orthorhombic PdGe by DFT (r2SCAN) → E_form -0.42 eV/atom
CoUBa2O6 in Fm-3m, No. 225 by DFT (PBEsol) → bulk modulus B0 130 GPa
TaK3Se4 in I-42m, No. 121 by DFT (r2SCAN) → electron effective mass m* 1.12 m0
AgCuAl4 in C2/m by PET-OMat-S (machine-learned potential) → E_form -0.02 eV/atom
Co4Ir2V3Ta in Pmn2_1, No. 31 by BEEF-vdW (remark: doubtful: it includes the strain energy of another functional's geometry) → E_form -0.24 eV/atom
Al3Pu in R-3m, No. 166, under uniaxial strain of +2.4% in the [11-20] direction by DFT (PBEsol) (remark: not the ground state) → lattice parameter along the a axis 6.054 angstrom, unit cell dimension c 21.16 angstrom, density 7.121 g/cc, mean NN distance 2.883 angstrom, shortest bond length from Pu to its first coordination sphere 2.958 angstrom, distance from plutonium to the furthest atom in its first coordination sphere 3.102 angstrom; vs measured: unstrained Al3Pu (hexagonal, P63/mmc): density = 6.894 g/cm³ (form stable below 1188 K, X-ray density)
CoPd2PtTe6 in R-3 by DFT (PBEsol) → E_form -0.30 eV/atom
HfNi6Ge6 in P6/mmm, +0.75% biaxial strain in the (0001) plane by HSE12s+SOC → calculated bandgap 0.00 eV
NiPdCo6 in Pmm2, No. 25 by DFT (r2SCAN) → average DOS within approximately ±0.2 eV of the Fermi level 0.798 states/eV per atom, DOS spin polarization near EF -65.99 %, maximum spin magnetic moment on a single atom 1.907 μ_B
GaInO3 in Cmc2_1, No. 36 by HSE06+D3 → calculated bandgap 3.45 eV; vs measured: GaInO3 (β-Ga2O3 type, C2/m): band gap = 3.3 eV (approximate)
UIr in P21/c, +1.5% uniaxial strain along [010] by CHGNet 0.3.0 (machine-learned potential) → average volume per atom 20.4 A^3/atom; vs measured: unstrained UIr (P21): volume = 20.57 Å³/atom (diffraction)
SrBaGe2Se4 in P2/m, No. 10, keeping the BaSrSn2Se4 lattice by hybrid DFT (HSE06) → calculated smallest direct gap 1.991 eV
RhNaAs in P2_13, No. 198, keeping the SrRhAs lattice by hybrid DFT (HSE06) → calculated bandgap 0.00 eV
C4H14Cl2CoN2O6 in P2_1/c, No. 14 by WC (remark: doubtful: it includes the strain energy of another functional's geometry) → E_form -0.73 eV/atom
AgInSe2 in P42/m, -0.5% uniaxial strain along [100] by HLE17 → electron effective mass m* 0.55 m0
In3La in Pm-3m, No. 221 by DFT (r2SCAN) → E_form -0.59 eV/atom; vs measured: formation enthalpy = -49.94 kcal/mol (AuCu3 type, 298 K, DTA)
Ga2Sb4N3P3 in P3m1 by r²SCAN+SOC → average volume per atom 20.8 A^3/atom
YNiS3 in Pnma, -1% biaxial strain in the (001) plane by DFT (r2SCAN) → average DOS within approximately ±0.4 eV of the Fermi level 0.421 states/eV per atom
SnVHfS6 in P3m1, No. 156, alternating spin-up and spin-down (10-10) planes by r²SCAN+D3(BJ) → average DOS within approximately ±0.4 eV of the Fermi level 0.300 states/eV per atom, maximum spin magnetic moment on a single atom 1.162 μ_B
LiK2Rb3P2 in R-3m, No. 166 by hybrid DFT (HSE06) → electron effective mass m* 0.20 m0
BiAuCa in P6_3/mmc, No. 194 by SevenNet-0 (machine-learned potential) → E_form -0.66 eV/atom
TiRuBi2O6 in R-3m, No. 166 by MACE-MPA-0 (machine-learned potential) (remark: without LO-TO splitting) → highest Γ-point phonon frequency 623 cm⁻¹
Mg6STe5 in P3m1, No. 156 by DFT (r2SCAN) → density 3.561 g/cc, mean NN distance 2.699 angstrom, lattice parameter along the a axis 4.482 angstrom, unit cell dimension c 21.87 angstrom, ⟨d⟩ from the Mg site to its 4 NNs 2.745 angstrom
MgCd3Zn2S6 in P3m1, -2% biaxial strain in the (11-20) plane by PET-MAD-S 1.6 (machine-learned potential) → average volume per atom 22.6 A^3/atom
Mo2Nb4ZrHfC6 in Pm, No. 6 by hybrid DFT (HSE06) → average volume per atom 12.3 A^3/atom
Au2Pd4PtNi in I4/mmm, No. 139 by hybrid DFT (HSE06) → total magnetic moment per atom 0.37 μB per atom
CuCdAlSe3 in Cm by DFT (r2SCAN) → electron effective mass m* 0.12 m0
SnCdPb2Te4 in Cccm, No. 66 by PET-OMat-S (machine-learned potential) → G_VRH 17.61 GPa, VRH Young's modulus 46.04 GPa, highest Γ-point phonon frequency of the simulation cell 116.2 cm⁻¹, energy per atom referenced to the I4/mmm atomic arrangement -11.74 meV/atom, Poisson's ratio (Voigt–Reuss–Hill average) 0.307, polycrystalline longitudinal sound velocity 2.954 km/s
PbCdAu2S4 in Pmn2_1, No. 31 by WC (remark: doubtful: it includes the strain energy of another functional's geometry) → E_form -0.11 eV/atom
Ta2MgO6 in P4_2/mnm, No. 136, under uniaxial strain of +3% in the [110] direction by PET-OMat-S (machine-learned potential) → strain energy Es 10.50 meV/atom, uniaxial normal stress (compression negative) 9.316 GPa
Mn3CeB2 in P6/mmm, No. 191 by DFT (PBEsol) → total magnetic moment per atom 0.65 μB per atom
AlZn3Ba4 in Pmm2, No. 25, sheared by +1.5% between the [100] and [001] axes by DFT (PBEsol) → calculated bandgap 0.00 eV